Simulation summary

GaS in R-3m, rhombohedral was studied in MS-PBEl, where its theoretical largest Eg near the Fermi energy equals 2.007 eV and its theoretical E_gap (HOMO-LUMO) equals 2.007 eV. Experiment gives GaS (3-layer polytype, R-3m) a band gap of 2.55 eV (film, room-temperature photoluminescence).
Within DFT-r2SCAN, neutral interstitial O in VMnInF6 in P312, trigonal (supercell of 27 atoms) is found to have a total spin magnetic moment of the cell of 19 μB and a largest atomic spin magnetic moment of 4.391 μB.
A (001) slab of VLiSi2O6 in C2/c, monoclinic (9.9-Å-thick slab) was studied in r²SCAN+D3(BJ), where its largest atomic spin magnetic moment equals 1.595 μB.
A (100) slab of AlNiNO in P4/nmm, tetragonal (5.3-Å-thick slab) was studied in DFT-PBEsol, where its net spin moment equals 0.13 μB per atom.
beta-cristobalite SiO2 in I-42d, tetragonal was studied in DFT-r2SCAN, where its cell volume per atom equals 15.0 Å3/atom. When SiO2 (P3121) is measured, the volume is 12.58 Å³/atom (diffraction).
Within PET-MAD-S 1.6 (machine-learned potential), La6PS5 in C2/m, monoclinic is found to have a bulk elastic modulus of 85 GPa.
A (100) slab of Al3CuRu2 in P4/nmm, tetragonal (10.6-Å-thick slab) was studied in DFT-r2SCAN, where its E_vac − EF equals 4.88 eV.
Within DFT-PBEsol, a (010) slab of Mo3TaTi in Fmm2, orthorhombic (9.1-Å-thick slab) is found to have an E_vac − EF of 4.69 eV.
A neutral vacant Cr site in CrZr2LaN4 in P21/m, monoclinic (relative to the pure elements, supercell of 32 atoms) was studied in DFT-HSE06 (remark: doubtful: it includes the strain energy of another functional's geometry), where its energy of formation equals -0.99 eV.
MoScMgO4 in Imma, orthorhombic was studied in DFT-PBEsol, where its Hill-averaged shear modulus GH equals 59.37 GPa, its VRH-averaged elastic modulus E equals 160.5 GPa and its isotropic Poisson ratio (VRH) equals 0.352.
A neutral Ta-on-Al antisite in TaAl in P63/mmc (36-atom cell, Ta-rich) was studied in DFT-r2SCAN, where its energy of formation equals 0.45 eV.
Within DFT-r2SCAN, a Sr-for-Mg substitution in VMgO2 in C2/m, monoclinic (on 1 of 8 sublattice sites) is found to have a unit-cell edge length a of 5.181 Å, a cell length b of 3.083 Å, a length of lattice vector c of 5.340 Å, a mean distance between the dopant and its 6 nearest neighbours of 2.320 Å and a change in cell volume per atom of 4.998 %.
Within DFT-r2SCAN, an Au-for-Pd substitution (next to 2 Ga, 2 In and 7 Pd) in Ga2InPd8 in Immm, orthorhombic (on 1 of 24 sublattice sites) is found to have a DOS within ~0.4 eV of EF of 0.350 states/eV per atom.
Within DFT-r2SCAN, a (11-20) slab of VO in R-3m, rhombohedral (7.9-Å-thick slab) (remark: doubtful) is found to have an E_surf of 0.40 J/m^2.
Within DFT-PBEsol, a (11-20) slab of Au2TlKTe2 in P-3m1, trigonal (9.3-Å-thick slab) is found to have an electron affinity (EA) of 3.19 eV.
An Al-for-B substitution in T2-phase Ta5B2Ge (with 12.5% aluminum) was studied in DFT-r2SCAN, where its DOS within ~0.4 eV of EF equals 0.331 states/eV per atom.
Within DFT-PBEsol, a (10-11) slab of Co7Ti6 in R-3m, rhombohedral (8.1-Å-thick slab) is found to have a DOS within ~0.2 eV of EF of 1.443 states/eV per atom and a largest atomic spin magnetic moment of 0.000 μB.
Within PBEsol+U, a Sc-for-vanadium substitution in tetragonal VLaO4 (on 1 of 6 sublattice sites) (remark: doubtful: the moment doesn't fit the electron count, so bands are partly filled on this k-mesh) is found to have a total spin magnetic moment of the cell of 1.392 μB and a largest atomic spin magnetic moment of 0.288 μB.
An isolated sheet of C3NH5Br in P-1, triclinic (1L) was studied in rVV10, where its theoretical electronic band gap equals 3.64 eV.
Within SCAN, a Nb-for-Zn substitution in B1 ZnO (on 1 of 16 sublattice sites) (remark: doubtful: the moment doesn't fit the electron count, so bands are partly filled on this k-mesh) is found to have a theoretical largest Eg near the Fermi energy of 1.436 eV and a theoretical E_gap (HOMO-LUMO) of 0.000 eV. In the lab, undoped ZnO (phase not stated) shows a band gap of 3.37 eV (direct, bulk, approximate).
A neutral Bi-on-Cr antisite in CrBiF6 in R-3, rhombohedral (supercell of 32 atoms) was studied in DFT-PBEsol, where its total spin magnetic moment of the cell equals 9 μB and its largest atomic spin magnetic moment equals 2.489 μB.
A (010) slab of CoMoNbTi in Imm2, orthorhombic (4.3-Å-thick slab) was studied in DFT-HSE06, where its DOS within ~0.2 eV of EF equals 1.060 states/eV per atom.
Within AM05, PbRb2O3 in Pnma, orthorhombic (remark: doubtful) is found to have a theoretical largest Eg near the Fermi energy of 1.540 eV.
Within DFT-HSE06, a (110) slab of CuNiSc in I4mm, tetragonal (9.0-Å-thick slab) (remark: doubtful: it includes the strain energy of another functional's geometry) is found to have an E_surf of 1.29 J/m^2.